Computed values

## SrCa₂SiCl₂ [Immm]
r²SCAN+rVV10 results
volume: 27.5 Å³ per atom

## Hf₂Pt₃Al [R3̄m]
DFT (PBEsol) results
volume: 16.6 Å³ per atom

## In₂PbCl₆ [R3]
PET-OMat-S (machine-learned potential) results
volume: 32.3 Å³ per atom

## BaAgBiSe₃ [P2₁/m]
r2SCAN meta-GGA results
volume: 29.3 Å³ per atom

## hydrogen [P6₃/mmc], P = 4 GPa
r²SCAN+D3(BJ) results
remark: doubtful: two programs disagree under rVV10
volume: 6.4 Å³ per atom

## ordered Cs₀.₂K₀.₈H [C2/m]
DFT-LDA results
volume: 21.4 Å³ per atom

## ferroelectric LiNbO3 [R3c]
LAK results
volume: 11.0 Å³ per atom
experimental value: volume 10.62 Å³/atom (293 K, diffraction)

## ordered Ba₀.₅Sr₀.₅Zn₂ [P6/mmm]
PET-OMat-S (machine-learned potential) results
volume: 27.6 Å³ per atom

## CrB-type scandium monosilicide, P = 7.5 GPa
DFT (PBEsol) results
volume: 16.6 Å³ per atom

## ordered Rb₀.₅K₀.₅AuSe₀.₅S₀.₅ [Amm2], ε_biax = -0.5% in the (001) plane
r2SCAN meta-GGA results
volume: 30.2 Å³ per atom

## TiGeO₄ [I4̄m2], ε_biax = +2.4% in the (001) plane
rev-vdW-DF2 results
volume: 11.6 Å³ per atom

## Li3CoO4 [Cmmm]
OFR2 results
remark: not the ground state
volume: 7.9 Å³ per atom

## BaCu4As2 [Cmmm], at 15 GPa
r2SCAN meta-GGA results
volume: 15.8 Å³ per atom
experimental value: BaCu4As2 (R-3m) at ambient pressure: volume 18.09 Å³/atom (diffraction)

## HgBr [I4/mmm]
PBEsol+D3(BJ) results
volume: 27.7 Å³ per atom
experimental value: volume 30.00 Å³/atom (diffraction)

## full-Heusler Co₂MnGa
HSE06 hybrid DFT results
remark: doubtful
volume: 13.6 Å³ per atom

## ordered MoSe₁.₇₅S₀.₂₅ [Cm]
rVV10 results
volume: 21.5 Å³ per atom

## MgLaNO [Pmc2₁]
HSE06 hybrid DFT results
volume: 16.3 Å³ per atom

## Ti₄AuZnC₂ [P6̄m2]
HISS results
volume: 13.6 Å³ per atom

## Cd₆S₃SeTe₂ [P3m1]
PET-OMAD-S (machine-learned potential) results
volume: 28.2 Å³ per atom

## TiNiGe [P6̄2m]
MACE-MPA-0 (machine-learned potential) results
volume: 14.0 Å³ per atom

## Lu3BiO4Br4 [I4mm]
SevenNet-l3i5+D3(BJ) (machine-learned potential) results
volume: 20.1 Å³ per atom

## CaLaZn [Cm]
HSE06 hybrid DFT results
volume: 31.5 Å³ per atom

## Cu₂In [Cmcm], ε_biax = +0.5% in the (001) plane
CHGNet 0.3.0 (machine-learned potential) results
volume: 15.8 Å³ per atom

## calcium tungstate [P2/c], ε_biax = -1.6% in the (100) plane
PET-MAD-S 1.6 (machine-learned potential) results
volume: 12.4 Å³ per atom
experimental value: unstrained CaWO4 (I41/a): volume 13.03 Å³/atom (diffraction)

## niobium disilicide [Cmcm]
r²SCAN+SOC results
volume: 15.0 Å³ per atom
experimental value: NbSi2 (P6222): volume 14.60 Å³/atom (diffraction)

## rock-salt cadmium sulfide [Fm3̄m], ε_biax = +1% in the (001) plane
SCAN+rVV10 results
volume: 20.4 Å³ per atom
experimental value: unstrained CdS (F-43m): volume 24.81 Å³/atom (diffraction)

## GaBP₂ [P3m1], ε_biax = +1.5% in the (0001) plane
PET-OMAD-S+D3(BJ) (machine-learned potential) results
volume: 15.5 Å³ per atom

## rock-salt indium nitride
r²SCAN+rVV10 results
volume: 12.6 Å³ per atom
experimental value: InN (P63mc): volume 15.39 Å³/atom (diffraction)

## PdIn₂ [I4/mcm]
optB88-vdW results
volume: 21.1 Å³ per atom

## SrZrRhAl [F-43m]
r2SCAN meta-GGA results
volume: 19.7 Å³ per atom

## Bi2RuAlO6 [R-3]
DFT (PBEsol) results
volume: 11.5 Å³ per atom

## ZnGa₂S₂Te₂ [C2]
HISS results
volume: 25.7 Å³ per atom